Al8NbMo3N16H8 [P63/mmc]; DFT-PBEsol; bulk elastic modulus 79 GPa
BeRh2S4 [Fd-3m]; DFT-r2SCAN; bulk elastic modulus 118 GPa
Ca2C3 [C2/m]; DFT-r2SCAN; bulk elastic modulus 85 GPa [measured: bulk modulus 84 GPa (monoclinic C2/m, synchrotron powder XRD on decompression)]
HgIn2GeN4 [I-42m]; DFT-r2SCAN; bulk elastic modulus 147 GPa
Hf6Ta3Sn4C6 [P-3m1]; DFT (LDA); bulk elastic modulus 170 GPa
TiSnBO3N [P3]; DFT-r2SCAN; bulk elastic modulus 45 GPa
Y2Mg7OsAu8Sn9 [Imm2]; DFT-PBEsol; bulk elastic modulus 81 GPa
PtRhO4 [P2/m]; DFT-r2SCAN; bulk elastic modulus 230 GPa
In4Al4Se3S5 [Cc]; DFT-r2SCAN; bulk elastic modulus 19 GPa
CoGeTeO6 [P42nm]; DFT-r2SCAN; bulk elastic modulus 209 GPa
ordered Hg0.75Zn0.25F [P21/c]; r2SCAN+rVV10; bulk elastic modulus 49 GPa
Cu3NbO4 [I23]; r2SCAN+U; bulk elastic modulus 75 GPa
CsZr9O6N6 [P-62m]; DFT-r2SCAN; bulk elastic modulus 88 GPa
La2IrTe [R-3m]; r2SCAN+rVV10; bulk elastic modulus 70 GPa
CeSmN2 [R-3m]; DFT-PBEsol; bulk elastic modulus 165 GPa
CsAl2SbTe2 [P-4m2]; r2SCAN+rVV10; bulk elastic modulus 34 GPa
Li2Mg2Hf3B10 [P3m1]; DFT-r2SCAN; bulk elastic modulus 96 GPa
GaVO4 (gallium orthovanadate) [P42/nmc]; DFT-r2SCAN; bulk elastic modulus 180 GPa
yttrium hypocarbide electride [R-3m]; r2SCAN+rVV10; bulk elastic modulus 67 GPa
ZnGaIO6 [P312]; r2SCAN+rVV10; bulk elastic modulus 210 GPa
BiMg2ScMo6O24 [P21]; DFT-r2SCAN; bulk elastic modulus 21 GPa
TbCrSi [Pnma]; DFT-r2SCAN; bulk elastic modulus 83 GPa
TiSn3F12 [P-1]; DFT-r2SCAN; bulk elastic modulus 15 GPa
ScGaO3 [Pna21]; DFT-r2SCAN; bulk elastic modulus 171 GPa
NaTh2(AsO4)3 [Cc]; DFT-r2SCAN; bulk elastic modulus 70 GPa
Mg3Co2Ga7 [C2/c]; DFT-r2SCAN; bulk elastic modulus 84 GPa
NiPd2Sn6 [P-3m1]; DFT-r2SCAN; bulk elastic modulus 91 GPa
Hf5BN4 [I4/m]; DFT-r2SCAN; bulk elastic modulus 255 GPa
InMo2O4 [P-1]; r2SCAN+rVV10; bulk elastic modulus 62 GPa
Co3CuGa4 [R3]; r2SCAN+rVV10; bulk elastic modulus 157 GPa
K2HgCdF6 [P21/c]; r2SCAN+rVV10; bulk elastic modulus 59 GPa
LiCuTe [F-43m]; r2SCAN+rVV10; bulk elastic modulus 52 GPa